Computed values

1. InAl2N3 (P-3m1): PBE+D2 cell volume per atom 11.9 Å³ per atom
2. NaAuC2N2 (R-3), P = 7.5 GPa: r2SCAN cell volume per atom 14.1 Å³ per atom
3. Cu2TlInSe4 (I-4), +2.4% uniaxial strain along [001]: PET-OMAD-S (machine-learned potential) cell volume per atom 24.7 Å³ per atom
4. Ba3ZrPb2O9 (P-3m1): PBEsol cell volume per atom 15.4 Å³ per atom
5. Pb2SSe (P3m1): WC (remark: doubtful) cell volume per atom 28.0 Å³ per atom
6. TaSSe (P-6m2), P = 1 GPa: optB88-vdW cell volume per atom 20.8 Å³ per atom
7. tetragonal strontium titanate, biaxial ε∥ = -1.5%, (001) plane: rigid-ion Morse (force field) (remark: doubtful) cell volume per atom 11.9 Å³ per atom; vs expt.: unstrained SrTiO3 (I4/mcm): volume = 11.84 Å³/atom (diffraction)
8. Ni2OS (P3m1): MACE-MPA-0 (machine-learned potential) cell volume per atom 15.6 Å³ per atom
9. Zn4TeSSe2 (P3m1): PET-OMAD-S (machine-learned potential) cell volume per atom 22.9 Å³ per atom
10. α-cristobalite silica: PBEsol+D3(BJ) cell volume per atom 13.6 Å³ per atom; vs expt.: volume = 14.35 Å³/atom (diffraction)
11. hexagonal close-packed zirconium, biaxial ε∥ = +1.5%, (10-10) plane: r2SCAN cell volume per atom 23.9 Å³ per atom; vs expt.: unstrained Zr (P63/mmc): volume = 23.28 Å³/atom (diffraction)
12. tetrataenite (NiFe), +3% axial strain in the [001] direction: revPBE cell volume per atom 11.8 Å³ per atom; vs expt.: unstrained NiFe (P4/mmm): volume = 11.49 Å³/atom (diffraction)